Calculated properties

At the MS2 level, AuLi2AsS4 in P-42m shows a calculated energy gap of 0.4 eV.

According to SevenNet-l3i5 (machine-learned potential), Cu₂RhAl in P2/m (lattice fixed to that of AlAgCu₂) has a lowest zone-center optical phonon frequency (negative if imaginary) of 65.94 cm-1.

According to PBE+U, RhCr₂P₂O₁₀ in P2₁/c has a calculated gap between occupied and unoccupied bands at the sampled k-points (may overestimate the band gap, reported as 0 below 0.1 eV) of 0.63 eV.

According to DFT (r2SCAN), WS₃ in P4/ncc (remark: doubtful) has an enthalpy of formation of -0.4 eV atom⁻¹.

According to DFT (PBE), SnSiO4 in P63 has a mh* (harmonic average over directions) of 3.024 mₑ.

According to DFT (PBE), La3NbO7 in Cmcm (-4.5% uniaxial strain along [100], other dimensions held) has a calculated minimum direct energy gap of 2.977 eV.

According to SevenNet-0 (machine-learned potential), GaScCuC₂ in P4̄m2 has an enthalpy of formation of 0.4 eV atom⁻¹.

According to vdW-DF-C09, CdCl2-type NiI₂ in R3̄m (remark: not the ground state) has a lowest zone-center optical phonon frequency (negative if imaginary) of 83.20 cm-1.

According to DFT (LDA), Mn₂As in P4/nmm (magnetic ordering: ferromagnetic) (remark: doubtful: it includes the strain energy of another functional's geometry) has an enthalpy of formation of -0.2 eV atom⁻¹.

According to DFT (LDA), zinc-blende HgS has a calculated energy gap of 0.0 eV. Measurements on HgS (F-43m) find an optical gap of 0.54 eV (film, absorption edge from transmission and reflection).

According to DFT (r2SCAN), Ti₂HfSr₃O₉ in P4/mmm (at a pressure of 7.5 GPa) (remark: doubtful) has a mh* (harmonic average over directions) of 1.221 mₑ.

At the MACE-MPA-0 (machine-learned potential) level, CsAgO in I4/mmm (started as I4/m) shows an energy relative to the I4/mmm phase of 0.00 meV per atom.